Computed values

[r²SCAN] CdCr2S4 thiospinel: cell parameter a = 10.284 Å [lab value: a = 10.247 Å (cubic spinel, 300 K, X-ray diffraction)]
[HSEsol] cubic perovskite KNbO3: cell parameter a = 3.956 Å [lab value: a = 4.02 Å (E2_1 (perovskite type), listed as cubic, diffraction)]
[rev-vdW-DF2] chalcopyrite CuInSe2 in I-42d, no. 122: isotropic modulus of rigidity = 20.4 GPa, E_iso = 54.7 GPa, isotropic Poisson's ratio = 0.339, elastic stiffness c11 = 72.2 GPa, elastic stiffness c12 = 48.6 GPa, elastic stiffness c13 = 48.7 GPa [lab value: shear modulus 21.81 GPa (polycrystal, 295 K, from pulse-echo speeds of sound), Young's modulus 68.8 GPa (chalcopyrite, ultrasound), Poisson's ratio 0.35 (polycrystal, 295 K, from pulse-echo speeds of sound)]
[r²SCAN0] AlB2-type HfB2: isotropic modulus of rigidity = 274 GPa, E_iso = 612 GPa, isotropic Poisson's ratio = 0.117, elastic stiffness c11 = 661 GPa, elastic stiffness c12 = 58.0 GPa, elastic stiffness c13 = 119 GPa [lab value: shear modulus 228 GPa, Young's modulus 500 GPa (AlB2 type), Poisson's ratio 0.12 (polycrystal)]
[HSEsol] La5Ge3 in P6_3/mcm, no. 193: V/N = 29.8 A^3/atom
[r²SCAN+D4] Ca2Fe2O5 in Pnma, no. 62: incompressibility = 140 GPa
[vdW-DF-cx] claudetite I (As2O3): heat of formation = -1.24 eV per atom [lab value: formation enthalpy -157.2 kcal/mol (claudetite)]
[r²SCAN+rVV10] Ba6SbB3S12 in P2_1/c, no. 14: V/N = 25.4 A^3/atom [lab value: volume 25.59 Å³/atom (293 K, diffraction)]
[AM05] ZnAs in Pbca: heat of formation = -0.10 eV per atom
[optB88-vdW] C15 ZrMo2 in Fd-3m, no. 227: isotropic modulus of rigidity = 53.8 GPa, E_iso = 148 GPa, isotropic Poisson's ratio = 0.372, elastic stiffness c11 = 253 GPa, elastic stiffness c12 = 163 GPa, elastic stiffness c13 = 163 GPa [lab value: shear modulus 66.1 GPa (longitudinal and transverse sound velocities)]
[HSE06+D3] WOCl4 in I4 (remark: D3 may have made this false; the highest polar mode's): zone-centre transverse optical phonon frequency = 868 cm-1
[GGA-PBEsol] Cs2AgBiBr6 double perovskite: calculated smallest direct gap = 2.22 eV [lab value: Cs2AgBiBr6 (Fm-3m): smallest direct gap 2.5 eV (film, optical absorption)]
[PBE0] tetragonal BiOCl in P4/nmm: calculated smallest direct gap = 4.96 eV [lab value: smallest direct gap 3.5 eV (298 K, optical absorption)]
[LDA] KAl3(SO4)2(OH)6 in R-3m, no. 166: speed of sound for longitudinal waves = 7.34 km/s, speed of sound (shear) = 4.51 km/s, θD = 708 K
[LAK] CaC2-type KO2: spin contribution to the O magnetic moment = 0.34 μB
[PBE0] EuF2 in Fm-3m, no. 225: elastic stiffness c33 = 119 GPa, elastic stiffness c44 = 29.7 GPa, elastic stiffness c66 = 29.7 GPa [lab value: C44 29.91 GPa (single crystal)]